Simulation summary

r²SCAN run on EuPd2Si2 (space group #139) finished: unit-cell edge length a = 4.227 Å, c-axis lattice parameter = 9.949 Å [experiment: a = 4.24, c = 9.863 Å (300 K, powder X-ray diffraction)]
GGA-PBEsol run on sodium ditungstate (space group #64) finished: calculated Eg (direct) = 3.92 eV
r2SCAN0 run on eulytite (bismuth orthosilicate) finished: bulk modulus = 65 GPa
r2SCAN+rVV10 run on olivine-type Cd2GeO4 (space group Pnma) finished: cell volume per atom = 13.6 Å³ per atom [experiment: volume = 13.54 Å³/atom (diffraction)]
rev-vdW-DF2 run on sphalerite (zinc sulfide) (remark: without LO-TO splitting) finished: highest phonon wavenumber at q = 0 (without LO–TO splitting) = 268 cm⁻¹ [experiment: highest zone-centre phonon = 276.9 cm⁻¹ (inelastic neutron scattering at room temperature)]
RPBE run on alpha-KHF2 (space group I4/mcm) (remark: the highest polar mode's) finished: Γ-point TO mode frequency = 1322 cm⁻¹
GGA-PBEsol run on rock-salt rubidium fluoride (space group #225) finished: Γ-point TO mode frequency = 147 cm⁻¹ [experiment: zone-centre TO phonon = 156 cm⁻¹ (infrared reflectivity oscillator fit)]
optB88-vdW run on Ca3Fe2Si3O12 (space group #230) finished: heat of formation = -2.81 eV/atom [experiment: formation enthalpy = -5761.6 kJ/mol (andradite, 298 K)]
r2SCAN+D4 run on Mn2Mo3O8 (space group #186) finished: unit-cell edge length a = 5.771 Å, c-axis lattice parameter = 10.187 Å [experiment: a = 5.801, c = 10.273 Å (298 K, X-ray powder diffraction)]
r2SCAN0 run on ZnSO4·7H2O (space group #19) finished: unit-cell edge length a = 6.706 Å, lattice parameter b = 11.799 Å, c-axis lattice parameter = 11.956 Å
r2SCAN+D3 run on NiO (space group Fm-3m) (remark: D3 may have made this false) finished: m_spin(Ni) = 1.57 μ_B [experiment: ordered moment = 1.81 μB (for Ni, neutron diffraction)]
r²SCAN run on silicon hexaboride (space group #221) finished: E_coh = 5.44 eV/atom
PBE+D3 run on ScSI (space group Pmmn) finished: unit-cell edge length a = 3.867 Å, lattice parameter b = 5.056 Å, c-axis lattice parameter = 8.772 Å
GGA-PBE run on B2 PdAl (space group Pm-3m) finished: heat of formation = -0.87 eV/atom [experiment: PdAl (phase not stated): formation enthalpy = -39 kcal/mol (298 K)]
r²SCAN run on Ru2MnGe (space group Fm-3m) finished: heat of formation = -0.35 eV/atom
BLYP run on rock-salt magnesium sulfide (space group #225) (remark: of the electrons alone, at long wavelengths) finished: index of refraction = 2.28, optical birefringence = 0.000 [experiment: refractive index = 2.27 (halite structure, at 589 nm)]
an optimally tuned hybrid with spin-orbit coupling run on LaOBr (space group P4/nmm), on the r2SCAN structure finished: calculated Eg (direct) = 6.47 eV [experiment: band gap = 5.35 eV (powder, diffuse reflectance)]
revTPSS run on copper(I) fluoride (space group #216) finished: heat of formation = -0.55 eV/atom
PBE+D3 run on CaGeO3 perovskite (space group Pnma) finished: calculated Eg (direct) = 2.36 eV
vdW-DF3-opt2 run on ZrSnS3 (space group #62) finished: cell volume per atom = 23.6 Å³ per atom [experiment: volume = 23.63 Å³/atom (295 K, diffraction)]
GGA-PBE run on CrP4 (space group C2/c) finished: unit-cell edge length a = 5.200 Å, lattice parameter b = 10.757 Å, c-axis lattice parameter = 5.723 Å, beta = 110.42 degrees [experiment: a = 5.192, b = 10.761, c = 5.77 Å (powder X-ray diffraction, on the paper's own axes)]
HISS run on monoclinic tungsten trioxide (space group #14), at the r2SCAN geometry finished: calculated E_gap = 3.57 eV [experiment: band gap = 2.6 eV]
revTPSS run on DyCuGe (space group P63mc) finished: longitudinal sound velocity = 4.56 km s⁻¹, shear wave velocity = 2.70 km s⁻¹, θD = 335 K
GGA-PBE run on stibnite-type bismuth sulfide finished: cell volume per atom = 26.7 Å³ per atom [experiment: volume = 25.36 Å³/atom (diffraction)]